First-principles data

Compound & Symmetry & Case & Method & Remark & Result & observed \\
\hline
Y2Hf3N4 & P-3m1 & - & PBEsol & - & volume 13.8 Å^3/atom & - \\
alpha-NbO2 & I41/a & - & PBEsol & - & calculated E$_g$^dir 0.532 eV & - \\
tetragonal BeCd$_3$S$_4$ (beryllium cadmium sulfide) & I-42m, tetragonal & uniaxial strain ε = -1% along [110] & TASK & - & hole conductivity effective mass (directional harmonic mean) 0.494 m_e & - \\
HfNbSnS6 & P-31m & - & rev-vdW-DF2 & - & electronic density of states near the Fermi level (within about 0.4 eV) 0.360 states/eV per atom; ΔE relative to the P312 configuration 15.13 meV per atom & - \\
monoclinic Hf$_2$TeSH$_2$Br$_2$ & Pm, monoclinic & - & SevenNet-l3i5+D3(BJ) (machine-learned potential) & without LO-TO splitting & ω$_{max}$(Γ) 1496 cm^-1 & - \\
orthorhombic LuCrB$_4$ (lutetium chromium boride) & Cmmm, orthorhombic & constrained to the ScCrB$_4$ lattice & r2SCAN & - & calculated energy gap 0.00 eV & - \\
monoclinic C$_7$H$_{10}$O$_5$ & P2$_1$, monoclinic & at 6 GPa & r2SCAN+D3(BJ) & - & volume 7.0 Å^3/atom & C7H10O5 (P21) at ambient pressure: volume 8.64 Å³/atom (293 K, diffraction) \\
trigonal Ba$_3$Mn$_2$FeO$_9$ (barium manganese iron oxide) & P3m1, trigonal & -1.5% equibiaxial strain in (0001) & PBEsol & - & volume 11.5 Å^3/atom & - \\
zinc-blende SrO & - & - & PBEsol & doubtful & Poisson's ratio (Voigt–Reuss–Hill average) 0.399; polycrystalline longitudinal sound velocity 4.604 km s⁻¹ & SrO (Fm-3m): longitudinal speed of sound 5.674 km/s (300 K, Hill average of single-crystal elastic constants); SrO (cubic, Fm-3m): Poisson's ratio 0.21 (polycrystal, 293 K) \\
triclinic Al$_2$InB$_2$As$_5$ & P1, triclinic & P1 ordering, 63% unlike pairs & r2SCAN & - & average electron effective mass 0.38 m_e & - \\
monoclinic Cu$_2$CdSnO$_4$ (copper cadmium tin oxide) & C2, monoclinic & - & LDA+U & - & magnetic moment per atom 0.12 Bohr magnetons per atom & - \\
monoclinic Ga$_2$F$_3$ (gallium fluoride) & C2/m, monoclinic & - & GW (G0W0@r2SCAN) & - & calculated energy gap 3.91 eV & - \\
tetragonal Mn-In compound MnIn & P4/mmm, tetragonal & - & PBEsol & - & incompressibility 97 GPa & - \\
orthorhombic SiCl$_2$F$_3$I & Cmce, orthorhombic & at 1 GPa & rVV10 & - & volume 21.1 Å^3/atom & - \\
monoclinic Sn$_2$Ag$_2$SiGeSe$_8$ & C2, monoclinic & -1% equibiaxial strain in (010) & r2SCAN & - & electronic density of states near the Fermi level (within about 0.4 eV) 0.362 states/eV per atom; total energy per atom referenced to zero strain 0.243 meV per atom; ⟨σ$_∥$⟩ (tension positive) -0.134 GPa & - \\
Ga2AlP2As & Pmm2 & - & HSE06 & - & calculated energy gap 1.99 eV & - \\
B3AlP3As & Pmm2 & - & PET-MAD-S 1.6 (machine-learned potential) & - & Debye temperature derived from elastic moduli 731.2 K & - \\
Ta2B & I4/mcm & +3% biaxial strain in the (001) plane & PBEsol & - & reflectance (589 nm) 49.01 %; refractive index n (λ = 589 nm) 3.719; extinction coefficient at 589 nm 2.627; refractive index n (λ = 193 nm) 2.432; extinction coefficient at 193 nm 2.106 & - \\
orthorhombic SnPbTi$_2$O$_6$ (tin lead titanium oxide) & Amm2, orthorhombic & - & r2SCAN & - & formation energy -2.53 eV per atom & - \\
HoSCl & Pmmn & at 8 GPa & rev-vdW-DF2 & - & magnetic moment per atom 1.33 Bohr magnetons per atom & - \\
triclinic Ta-Nb-Ru compound Ta$_3$NbRu$_2$ & P-1, triclinic & - & r2SCAN & - & density 14.05 g/cc; mean nearest-neighbour distance 2.731 Å; lattice parameter a 5.361 Å; lattice constant b 6.293 Å; lattice constant c 6.480 Å & - \\
FeBi2PbO6 & R3 & R3 order with 100% unlike pairs & r2SCAN & - & lattice parameter a 5.864 Å; lattice constant c 14.62 Å; density 8.890 g/cc; mean nearest-neighbour distance 2.109 Å & - \\
orthorhombic Mn-Ni-Ga compound MnNi$_5$Ga$_6$ & Immm, orthorhombic & - & PBEsol & not the ground state & volume 12.0 Å^3/atom & - \\
tetragonal ZrS (zirconium sulfide) & P4/nmm, tetragonal & - & MS0 & - & formation energy -1.54 eV per atom & - \\